Q: What does PET-MAD-S 1.6 (machine-learned potential) give for GeSi$_{2}$N$_{4}$ (No. 11)?
A: The volume is 11.0 Å³ per atom.

Q: What does PBEsol give for Cs7KF8 (Fm-3m)?
A: The volume is 25.5 Å³ per atom.

Q: What does LDA give for TiNiSi$_{2}$ (No. 31)?
A: The volume is 12.3 Å³ per atom.

Q: What does MACE-MPA-0 (machine-learned potential) give for ordered Sn$_{0.25}$Ge$_{0.5}$Si$_{0.25}$O$_{2}$ (No. 2)?
A: The volume is 9.9 Å³ per atom.

Task: estimate the PBE+D3(BJ) result for NbTaO4 (Cm).
Answer: volume 12.4 Å³ per atom

Task: estimate the PET-MAD-S 1.6 (machine-learned potential) result for HfNbV4 (R-3m).
Answer: volume 15.8 Å³ per atom

Task: estimate the PBEsol result for h-ScN (P63/mmc).
Answer: volume 13.1 Å³ per atom
Measurements on ScN (Fm-3m) find a volume of 11.39 Å³/atom (diffraction).

Task: estimate the r2SCAN result for Tc3Ni (Pm-3m).
Answer: volume 13.2 Å³ per atom

Q: What does PBEsol give for Al2SbAs (P-4m2)?
A: The volume is 26.0 Å³ per atom.

Task: estimate the PET-MAD-S 1.6 (machine-learned potential) result for Mg$_{3}$SbAsP$_{4}$ (No. 215).
Answer: volume 23.7 Å³ per atom

Q: What does r2SCAN give for Ta4Nb2AsPC4 (Cm)?
A: The volume is 14.2 Å³ per atom.

Task: estimate the rev-vdW-DF2 result for ordered SnSe$_{0.875}$S$_{0.125}$ (No. 8).
Answer: volume 27.0 Å³ per atom

Q: What does r2SCAN give for Ga$_{3}$AsSbP (No. 8)?
A: The volume is 23.7 Å³ per atom.

Q: What does SevenNet-l3i5 (machine-learned potential) give for GaAlN2 (P3m1)?
A: The volume is 11.2 Å³ per atom.

Q: What does PET-OMAD-S (machine-learned potential) give for α-zirconium monosilicide?
A: The volume is 17.3 Å³ per atom.
Measurements on it find a volume of 17.41 Å³/atom (diffraction).

Q: What does PBEsol give for Zn4SnGeSi2N8 (P1)?
A: The volume is 11.3 Å³ per atom.